Computed values

| Formula | Symmetry | System | Functional | Result | measured |
|---|---|---|---|---|---|
| YScAl | P63/mmc | (10-11) surface | DFT (r2SCAN) | WF 2.99 eV | - |
| N8Te6 | No. 148 | spin-unpolarized | DFT (r2SCAN) | ρ_calc 5.72 g cm⁻³; cohesive energy (E_coh) 2.71 eV atom⁻¹ | - |
| TiRuAs | No. 46 | - | DFT (r2SCAN) | ρ_calc 8.36 g cm⁻³; formation energy with respect to competing phases 19 meV atom⁻¹; cohesive energy (E_coh) 5.40 eV atom⁻¹; total DOS at the Fermi energy 0.50 per eV per atom | - |
| Mg2Zr3TiC2 | No. 160 | - | DFT (r2SCAN) | ρ_calc 4.54 g cm⁻³; formation energy with respect to competing phases 34 meV atom⁻¹; cohesive energy (E_coh) 5.58 eV atom⁻¹; total DOS at the Fermi energy 0.39 per eV per atom | - |
| 2H-MoS2 | P63/mmc | Mo vacancy | the study of a defect in HSE06 (with r2SCAN+rVV10's lattice and size correction) | HSE06 acceptor ionisation energy of the defect, measured from the top of the valence band 0.24 eV; HSE06 energy separation between the deepest defect level and the nearest band edge 0.28 eV | - |
| melilite-type Ba2ZnGe2O7 | - | - | DFT (r2SCAN) | optical dielectric constant calculated with r2SCAN 3.15 | - |
| K2B2Se7 | No. 15 | - | DFT (r2SCAN) | mean atomic volume 26.9 Å3/atom | volume = 25.83 Å³/atom (diffraction) |
| RbBiCdTe3(010) | No. 63 | - | r2SCAN+rVV10 | surface energy γ 0.28 J/m² | - |
| La2SbO2 | No. 139 | - | DFT (r2SCAN) | bulk modulus B0 67 GPa | - |
| LiGaSi2O6 clinopyroxene | No. 15 | - | DFT (r2SCAN) | ρ_calc 3.74 g cm⁻³; formation energy with respect to competing phases 13 meV atom⁻¹; cohesive energy (E_coh) 5.79 eV atom⁻¹ | - |
| Ti11ReB24 | No. 166 | - | DFT (r2SCAN) | bulk modulus B0 269 GPa | - |
| beta-distrontium silicate(010) | No. 14 | on: cation | DFT (r2SCAN) | adsorption energy of CO at a cation site -0.29 eV | - |
| AgInTeSe | I212121 | - | G0W0 with spin-orbit coupling | computed bandgap energy 0.81 eV | - |
| AuAl35N36 | P3m1 | - | DFT (r2SCAN) | ΔHf -1.51 eV atom⁻¹ | - |
| PbP7 | No. 14 | - | DD-RSH-CAM with spin-orbit coupling | computed bandgap energy 1.15 eV | - |
| Hf5TaGe4(100) | No. 83 | - | DFT (r2SCAN) | WF 3.72 eV | - |